| crystal | space group | system | method | volume [Å³ per atom] | measured |
|---|---|---|---|---|---|
| In2Co2Pd3 | C2/m, no. 12 | (100)-plane biaxial strain: -3% | DFT (PBEsol) | 14.6 | - |
| NbRb3O4 | I-42m, no. 121 | - | DFT-LDA | 22.6 | - |
| VMgSe2 | C2/m, no. 12 | - | MS-PBEl | 19.9 | - |
| InCr2TaB4 | Pmmm, no. 47 | - | DFT (PBEsol) | 10.1 | - |
| Ru2CuAl6 | C2/m | +1.2% uniaxial strain along [100] | DFT (PBEsol) | 13.9 | - |
| CuS2 (copper disulfide) | R-3m, no. 166 | - | r²SCAN+rVV10 | 16.2 | CuS2 (P21): volume = 15.46 Å³/atom (293 K, diffraction) |
| PbCu2Hf2SiAs2 | P-4m2, no. 115 | - | mBEEF | 16.8 | - |
| Rb3SbF6 | R3, no. 146 | (0001)-plane biaxial strain: +2% | r2SCAN meta-GGA | 20.9 | - |
| BiZn3Rh4 | I4/mmm, no. 139 | - | PET-MAD-S 1.6 (machine-learned potential) | 14.7 | - |
| C6H8N3O5Re | P-1, no. 2 | under an applied pressure of 6 GPa | r²SCAN+D3(BJ) | 8.3 | C6H8N3O5Re (P-1) at ambient pressure: volume = 10.56 Å³/atom (292 K, diffraction) |
| SnCuGeO5 | C2/c, no. 15 | - | r2SCAN meta-GGA | 12.0 | - |
| PtV8 | I4/mmm, no. 139 | - | SevenNet-l3i5 (machine-learned potential) | 13.9 | - |